Computed values

- ScY3O6 (scandium yttrium oxide) [P-3m1, no. 164]: HSEsol computed minimum direct band gap 4.730 eV
- K2AgCl3 (potassium silver chloride) [P-3m1, no. 164]: GW (G₀W₀@LDA) computed minimum direct band gap 4.982 eV
- GaSe (gallium selenide), atomically thin sheet, uniaxially strained by +1% along a shortest lattice vector: r2SCAN meta-GGA computed minimum direct band gap 2.486 eV
- Sr2ZrHfO6 (strontium zirconium hafnium oxide) [I4/m, no. 87], (110) biaxial strain, ε_∥ = +3%, ε_⊥ = 0: DFT (PBE) computed minimum direct band gap 3.717 eV
- gamma-Zn3P2O8 [P2_1/c, no. 14], ε_[010] = -1%, uniaxial: HSE06@PBE computed minimum direct band gap 5.783 eV
- orthorhombic TiBaO3: DFT (PBE) computed minimum direct band gap 2.929 eV [lab value: TiBaO3 (tetragonal, P4mm): smallest direct gap = 3.13 eV (single crystal, 298 K, from k^2 extrapolation, optical absorption edge)]
- TiPtSi (titanium platinum silicide) [F-43m, no. 216]: DFT-LDA computed minimum direct band gap 1.677 eV
- ordered In0.5Al0.5P [P3m1, no. 156], +1% (0001) biaxial strain: GW (G₀W₀@PBE) computed minimum direct band gap 1.869 eV [lab value: In0.5Al0.5P (zincblende random alloy, F-43m): smallest direct gap = 2.6 eV (film, low-temperature optical absorption)]
- MgZn3S2Se2 [Pm], +2.4% shear strain between [001] and [100]: HSE06+D3(BJ) computed minimum direct band gap 2.712 eV
- MgZn2O3 (magnesium zinc oxide) [Cm, no. 8], ε = +2% along [010], all other strain components zero: HSE06@PBE computed minimum direct band gap 3.074 eV [lab value: MgZn2O3 (alloy, P63mc): band gap = 3.99 eV (film, optical transmission)]
- Cs6ZnSnSe6 (cesium zinc tin selenide) [Cm, no. 8], in the unit cell of Cs6ZnSnS6: DFT (PBEsol) computed minimum direct band gap 1.642 eV
- WMo3S8 [P-6m2]: PBE+D3(BJ) computed minimum direct band gap 1.577 eV
- La4Y2O9 (lanthanum yttrium oxide) [R3, no. 146], -1% (0001) biaxial strain: B3LYP+D3(BJ)-ATM computed minimum direct band gap 6.096 eV
- ZnCd4Se4Te [R3m, no. 160], ε_[0001] = -2%, uniaxial: HSEsol computed minimum direct band gap 0.719 eV
- Ga4PAs2Sb [I-42m, no. 121]: DFT (PBEsol) computed minimum direct band gap 0.458 eV
- WN2 (tungsten nitride) [P-6m2, no. 187], ε_[1-100] = -1%, uniaxial: optB88-vdW computed minimum direct band gap 1.351 eV
- Hf3ZrO8 [P-42m], +1% uniaxial strain along [001]: HSE06@PBE computed minimum direct band gap 6.487 eV
- PbGe3Se4 [Pm], -1.5% biaxial strain in the (001) plane: B3LYP computed minimum direct band gap 1.896 eV
- ordered Cs0.5Rb0.5Cl [P4/mmm, no. 123]: r2SCAN meta-GGA computed minimum direct band gap 5.555 eV
- high quartz (SiO2): GW (G₀W₀@PBE) computed minimum direct band gap 8.855 eV [lab value: SiO2 (P42/mnm): optical gap = 8.75 eV (single crystal, 290 K, optical absorption threshold)]
- ordered Si0.5Ge0.5 [Pmma, no. 51]: GW (G₀W₀@PBE) computed minimum direct band gap 1.115 eV
- PbSiP2 [R3m, no. 160], 1 GPa: HSE06 hybrid DFT (remark: doubtful: the step to a band edge, which was taken from another method's bands, may not hold here) computed minimum direct band gap 1.631 eV
- MgCdZn2Te4 (magnesium cadmium zinc telluride) [Cm, no. 8]: HSE06@PBE computed minimum direct band gap 2.064 eV
- SrPbTi2O6 (strontium lead titanium oxide) [Fm-3m, no. 225], in the unit cell of SrCaTi2O6: DFT (PBEsol) computed minimum direct band gap 2.008 eV
- RbCsClI [P4mm, no. 99]: PBE0@PBE computed minimum direct band gap 5.920 eV
- β-MoSi2 [P6_222, no. 180]: DFT (PBE) (remark: doubtful: the gap is so narrow that the bands may be crossed or inverted) computed minimum direct band gap 0.547 eV
- 3C-SiC, ε_[001] = +1%, uniaxial: GW (G₀W₀@LDA) computed minimum direct band gap 5.692 eV [lab value: unstrained SiC (3C, F-43m): smallest direct gap = 6.0 eV (298 K)]
- Sn2GeSiO8 [Cmm2, no. 35], (010) biaxial strain, ε_∥ = +3%, ε_⊥ = 0: HSE03 computed minimum direct band gap 1.975 eV
- PbGeO2 [P4/nmm, no. 129]: HSE06 hybrid DFT computed minimum direct band gap 2.418 eV
- Ga2AlAs3 (gallium aluminum arsenide) [Imm2, no. 44], +1.6% (001) biaxial strain: GW (G₀W₀@PBE) computed minimum direct band gap 1.450 eV
- rutile SnO2 [P4_2/mnm, no. 136]: GW (G₀W₀@PBE) computed minimum direct band gap 1.908 eV [lab value: band gap = 3.6 eV (300 K, optical)]
- hexagonal diamond Si [P6_3/mmc, no. 194], +2.4% (0001) biaxial strain: HSE06 hybrid DFT computed minimum direct band gap 1.253 eV [lab value: unstrained Si (Fd-3m): smallest direct gap = 3.4 eV (298 K, at Γ)]